## monoclinic RuTb2Ge2 (C2/m)
r²SCAN results
average volume per atom: 21 Å3/atom
measured: volume 20.61 Å³/atom (diffraction)

## cubic PbSc3B (Pm-3m)
r2SCAN+rVV10 results
average volume per atom: 20 Å3/atom
measured: volume 19.75 Å³/atom (diffraction)

## tetragonal Al4AuRh5 (P4/mmm)
r²SCAN results
average volume per atom: 14 Å3/atom

## monoclinic Al4Ni3Co2 (C2/m)
r²SCAN results
average volume per atom: 12 Å3/atom

## trigonal ThAc2N2 (P-3m1)
r²SCAN results
average volume per atom: 25 Å3/atom

## TiNbS4 (C2/m)
r2SCAN+rVV10 results
average volume per atom: 19 Å3/atom

## rhombohedral AlGa3O6 (R3)
r²SCAN results
average volume per atom: 9 Å3/atom

## AcInO3 (Pnma)
r²SCAN results
average volume per atom: 15 Å3/atom

## CaSn(BO3)2 (R-3)
GGA-PBEsol results
average volume per atom: 11 Å3/atom
measured: volume 10.96 Å³/atom (diffraction)

## rhombohedral ScZn2O2N (R-3m)
HSE06+D3 results
average volume per atom: 12 Å3/atom

## rhombohedral YHCl (R-3m)
r2SCAN+rVV10 results
average volume per atom: 18 Å3/atom

## CdSb2Te4 (R-3m)
r2SCAN+rVV10 results
average volume per atom: 31 Å3/atom

## tetragonal PbHg2Au2 (I4/mmm)
r²SCAN results
average volume per atom: 23 Å3/atom

## SiAs2O7 (P63/m)
r²SCAN results
average volume per atom: 13 Å3/atom

## CsPaO3 (C2/m)
r²SCAN results
average volume per atom: 22 Å3/atom

## orthorhombic BeZnS2 (Pmc21)
r²SCAN results
average volume per atom: 17 Å3/atom

## rhombohedral Sc5AuCu4O10 (R-3m)
HSE results
average volume per atom: 13 Å3/atom

## Gd3Y2Pt2In (I-42m)
r²SCAN results
average volume per atom: 26 Å3/atom

## tetragonal Rh2CsSb2 (I4/mmm)
r²SCAN results
average volume per atom: 28 Å3/atom

## Cs2BaW2O8 (C2/c)
r²SCAN results
average volume per atom: 20 Å3/atom

## Pr2Ni2In (P4/mbm)
r²SCAN results
average volume per atom: 22 Å3/atom

## cubic CsSnBr3 (Pm-3m)
r2SCAN+rVV10 results
average volume per atom: 38 Å3/atom

## tetragonal Ga16Co2Ti4H (I4mm), spin-restricted
r²SCAN results
average volume per atom: 15 Å3/atom

## orthorhombic Au3Pd3Hf2 (Pmm2)
GGA-PBE results
average volume per atom: 17 Å3/atom